When GaLaLi2O4 (I-42m) is calculated with MACE-MPA-0 (machine-learned potential), the formation energy per atom is -2.55 eV/atom.

We ran DFT-PBEsol on AgKCsSb (P21/m) and found that its formation energy per atom is -0.38 eV/atom.

When ordered PdSnSe0.5S2.5 (Cm) is calculated with DFT (LDA) (remark: doubtful: it includes the strain energy of another functional's geometry), the formation energy per atom is -0.39 eV/atom.

When Pb2Ta2CGe3 (Pmm2) is calculated with MACE-MPA-0 (machine-learned potential), the formation energy per atom is 0.55 eV/atom.

We ran DFT-r2SCAN on InPd6V (P4/mmm) and found that its formation energy per atom is -0.40 eV/atom.

When VNbS5 (P21/m) is calculated with PET-MAD-S 1.6+D3(BJ) (machine-learned potential), the formation energy per atom is -0.79 eV/atom.

We ran vdW-DF2 on ordered HgS0.5Se0.5 (P3m1) and found that its formation energy per atom is -0.23 eV/atom.

We ran MACE-MPA-0 (machine-learned potential) on AlNiRhTi (F-43m) and found that its formation energy per atom is -0.78 eV/atom.

We ran DFT-r2SCAN on Ru2YSb2 (I4/mmm) and found that its formation energy per atom is -0.47 eV/atom.

We ran r²SCAN+SOC on RuMoTi (P4/nmm) (remark: doubtful: it includes the strain energy of another functional's geometry) and found that its formation energy per atom is -0.28 eV/atom.

We ran DFT-PBEsol on Mn2P (P4/nmm) (remark: not the ground state) and found that its formation energy per atom is -0.50 eV/atom.

When Pd5NiV2 (I4/mmm) is calculated with DFT-r2SCAN (remark: doubtful), the formation energy per atom is -0.22 eV/atom.

When Pt3PdNi2Sb6 (R-3) is calculated with DFT (LDA), the formation energy per atom is -0.40 eV/atom.

We ran DFT-PBEsol on MoPt6Zn (P4/mmm) and found that its formation energy per atom is -0.35 eV/atom.

When ordered Sn0.5Ge0.5S0.5Se0.5 (Pmn21) is calculated with DFT-r2SCAN (remark: doubtful: it includes the strain energy of another functional's geometry), the formation energy per atom is -0.35 eV/atom.

We ran PET-MAD-S 1.6 (machine-learned potential) on ordered ZnGe0.5Si0.5Sb0.5P1.5 (P1) and found that its formation energy per atom is -0.23 eV/atom.

When TiPb2S3Se3 (P3m1) is calculated with HSE06+D3(BJ) (remark: doubtful: it includes the strain energy of another functional's geometry), the formation energy per atom is -0.44 eV/atom.

When GaRhV (I4mm) is calculated with MACE-MPA-0 (machine-learned potential), the formation energy per atom is -0.43 eV/atom.

We ran DFT-HSE06 on In3Al4P4As3 (R3m) and found that its formation energy per atom is -0.50 eV/atom.

When AlCuPt (Ama2) is calculated with PET-MAD-S 1.6 (machine-learned potential), the formation energy per atom is -0.63 eV/atom.

When Mg2InN (P63/mmc) is calculated with PET-MAD-S 1.6 (machine-learned potential), the formation energy per atom is -0.62 eV/atom.

When PbSnGe2Te6 (P312) is calculated with vdW-DF3-opt2, the formation energy per atom is -0.14 eV/atom.

When AlCu2Nb3 (P4/mmm) is calculated with DFT-HSE06 (remark: doubtful: it includes the strain energy of another functional's geometry), the formation energy per atom is -0.04 eV/atom.

When NiFe2W (P4/mmm) is calculated with PET-OMat-S (machine-learned potential), the formation energy per atom is 0.00 eV/atom.

We ran DFT-r2SCAN on Sc2O2Te (P-3m1) and found that its formation energy per atom is -2.96 eV/atom.

When La3P2S (P-3m1) is calculated with PBEsol+D3(BJ), the formation energy per atom is -1.87 eV/atom.

We ran DFT-HSE06 on NbTiMg2O6 (R3) and found that its formation energy per atom is -2.87 eV/atom.

We ran PET-OMAD-S (machine-learned potential) on GaAgS2 (Cc) and found that its formation energy per atom is -0.52 eV/atom. When GaAgS2 (I-42d) is measured, the formation enthalpy is -302.8 kJ/mol (298 K, EMF).

When IrGe (Pnma) is calculated with optB88-vdW, the formation energy per atom is -0.28 eV/atom. Measurements on it find a formation enthalpy of -66.2 kJ/mol, or -0.343 eV per atom (by direct synthesis calorimetry).

When SrLuAgSe3 (Cmcm) is calculated with BEEF-vdW, the formation energy per atom is -1.46 eV/atom.

We ran PET-OMAD-S (machine-learned potential) on Au3Zn (Pm-3m) and found that its formation energy per atom is -0.15 eV/atom.

When PtIrScMg (P4mm) is calculated with DFT-HSE06 (remark: doubtful: it includes the strain energy of another functional's geometry), the formation energy per atom is -1.06 eV/atom.